crystal	space group	case	theory	remark	result	lab value
rock-salt LaAs	Fm-3m, no. 225	-	PBE+D3	-	cell volume per atom 29.1 Å3/atom	volume 29.09 Å³/atom (diffraction)
hcp Re	P63/mmc	-	PBE+rVV10L	-	ρ0λ along c 4.567 10⁻¹⁶ Ω m²	-
K2TeO3	P-3, no. 147	ε_biax = -3% in the (0001) plane	PBEsol	without LO-TO splitting	ω_max(Γ) 758 1/cm	-
ScInN2	P-3m1, no. 164	under uniaxial strain of -2.4% in the [0001] direction	PBE	without LO-TO splitting	ω_max(Γ) 613 1/cm	-
MgZnO2	P3m1, no. 156	-	PET-MAD-S 1.6 (machine-learned potential)	-	relative energy vs. the Pm polymorph -1.07 meV atom⁻¹	-
PbSiGe2	P3m1	-	r2SCAN	doubtful: it includes the strain energy of another functional's geometry	heat of formation 0.23 eV/atom	-
MnCuAlSn	P4mm, no. 99	ε_biax = +3.6% in the (001) plane	PBEsol	-	net magnetization 0.00 μ_B/atom	-
rutile GeO2	P4_2/mnm, no. 136	-	PBE	doubtful	relative energy vs. the P3221 polymorph 2.25 meV atom⁻¹	-
Cd5PbS6	Cm, no. 8	-	PBE+D3(BJ)	-	calculated bandgap 1.08 eV	-
PbSn4Se5	I4/mmm, no. 139	under uniaxial strain of +2.4% in the [100] direction	PET-OMAD-S (machine-learned potential)	-	strain energy 1.716 meV atom⁻¹; uniaxial stress σ (positive in tension) 0.863 GPa	-
Mg2CrSO8	Amm2, no. 38	-	CHGNet 0.3.0 (machine-learned potential)	-	shear modulus (VRH average) 31.40 GPa; Young's modulus E in the Hill approximation 77.75 GPa; ν_VRH 0.238; isotropic aggregate VP 5.508 km s⁻¹; polycrystalline transverse sound velocity 3.229 km s⁻¹; θD from the mean sound velocity 465.8 K	-
TiNbC2	P4/mmm, no. 123	-	PBEsol	without LO-TO splitting	ω_max(Γ) 622 1/cm	-
HfSiC2	P3m1	-	PBEsol	-	lowest zone-centre optic mode frequency (negative when imaginary) 28.03 1/cm	-
Hf3BC2	I4/mmm, no. 139	at 16 GPa	PBE	-	cell volume per atom 12.3 Å3/atom	-
cubic BaTiO3	-	under uniaxial strain of -1.6% in the [110] direction	rigid-ion Morse (force field)	-	cell volume per atom 12.7 Å3/atom	unstrained BaTiO3 (Pm-3m): volume 12.89 Å³/atom (diffraction)
Al2NP	P3m1, no. 156	ε_biax = +0.5% in the (0001) plane	PBEsol	without LO-TO splitting	ω_max(Γ) 642 1/cm	-
K2CuCl4	P4/mmm	-	PET-OMat-S+D3(BJ) (machine-learned potential)	not the ground state	single-crystal elastic constant C44 8.27 GPa; ν_VRH 0.252; isotropic aggregate VP 3.356 km s⁻¹; polycrystalline transverse sound velocity 1.933 km s⁻¹; θD from the mean sound velocity 209.5 K	-
LaYGeI2	R3m, no. 160	-	HSE06	-	calculated minimum vertical band gap 0.887 eV	-
HfTiO4	P-4m2, no. 115	at 12 GPa	GW (G₀W₀@LDA)	-	calculated bandgap 4.07 eV	HfTiO4 (orthorhombic, Pbcn): optical gap 3.42 eV (film, annealed, indirect allowed transition, XPS Hf:Ti 0.38:0.62, optical absorption)
YAlSi2O7	C2, no. 5	-	PBEsol	-	mean distance d_avg of the 6 nearest atoms from the Al site 1.938 Å	-
Sn2Ge2Se3Te	Pm, no. 6	-	rev-vdW-DF2	-	cell volume per atom 26.8 Å3/atom	-
Zn2Al2O5	P6_3/mmc, no. 194	-	PBEsol	-	cell volume per atom 10.2 Å3/atom	-
AuCuSn8	C222, no. 21	under uniaxial strain of +1% in the [010] direction	PBE+D3(BJ)	-	cell volume per atom 25.0 Å3/atom	-
KLaRu2O6	I-42m	-1.5% biaxial strain in the (001) plane	LAK	-	DOS within ~0.2 eV of EF 0.265 states/eV per atom; spin polarization P close to the Fermi level -87.00 %; largest single-site spin moment (m_max) 1.432 Bohr magnetons	-